PET-OMAD-S (machine-learned potential) gives monoclinic Al3 As3 In2 P2 in Cm (+2.4% uniaxial strain along [001]) a volume of 24.1 Å³ per atom.

PBEsol predicts that Cu3Au-type MnPt₃ has a volume of 14.6 Å³ per atom. As measured, it has a volume of 14.80 Å³/atom (diffraction).

LDA predicts that 2H-WS2 in P63/mmc has a volume of 17.1 Å³ per atom. Experiment gives it a volume of 17.68 Å³/atom (diffraction).

LDA gives SiSn in P63mc a volume of 26.7 Å³ per atom.

PET-MAD-S 1.6 (machine-learned potential) predicts that hexagonal Al1 C1 Hf1 Nb1 in P6₃mc has a volume of 15.4 Å³ per atom.

rev-vdW-DF2 predicts that tetragonal O2 Sn1 Zn1 in P4/nmm (at 8 GPa) has a volume of 15.4 Å³ per atom.

GFN1-xTB (tight binding) predicts that trigonal C5 Ge2 Si5 in P3m1 (at 0.5 GPa) (remark: doubtful: it relaxed to a cell whose proportions differ from the given one's by over 8%) has a volume of 13.7 Å³ per atom.

SevenNet-0 (machine-learned potential) predicts that trigonal Al2 In1 O6 Sc1 in P3̄m1 (-1% uniaxial strain along [11-20]) has a volume of 10.9 Å³ per atom.